Within r2SCAN, the (112) surface plane of tetragonal TiAl2Si (titanium aluminum silicide) (No. 139) is found to have an electron work function of 4.3 eV.
The (110) surface plane of chalcopyrite zinc tin diarsenide was studied in r2SCAN+rVV10, where its IP equals 5.1 eV.
trigonal NaAlPH (No. 156) was studied in r2SCAN, where its calculated electronic band gap equals 2.7 eV.
orthorhombic potassium difluorophosphate (KPO2F2) (No. 62) was studied in r2SCAN, where its ΔE_f equals -2.7 eV/atom.
Within r2SCAN+rVV10, KLiSe (P4/nmm) is found to have a G-modulus of 17 GPa and an elastic modulus of 42 GPa.
orthorhombic manganese tetraboride (MnB4) (No. 58) was studied in r2SCAN, where its ΔE_f equals -0.2 eV/atom.
monoclinic strontium thiocyanate (Sr(SCN)2) (No. 15) was studied in diffusion Monte Carlo on cohesion (with LDA's fixed nodes, against r2SCAN+rVV10), where its change in cohesive energy on going from DFT to diffusion QMC equals -0.13 eV/atom.
Within r2SCAN, CsCl-type YSb (Pm-3m) is found to have a calculated density of 6.36 g/cm³, a ΔE vs. competing phases of 457 meV/atom and a DOS at E_F of 0.50 per eV per atom. Measurements on YSb (cubic, Fm-3m) find a density of 5.97 g/cm³.
orthorhombic Sc7Rh2Se2 (scandium rhodium selenide) (No. 44) was studied in r2SCAN+rVV10, where its cell volume per atom equals 20 Å³ per atom.
orthorhombic Y-Ru compound Y3Ru (No. 62) was studied in r2SCAN, where its cell volume per atom equals 27 Å³ per atom.
Mg3BN3 (P4/mmm) was studied in r2SCAN, where its cell volume per atom equals 11 Å³ per atom. As measured, Mg3BN3 (P63/mmc) has a volume of 12.46 Å³/atom (diffraction).
Within r2SCAN, PdAl2 (Fm-3m) is found to have a ΔE_f of -0.6 eV/atom.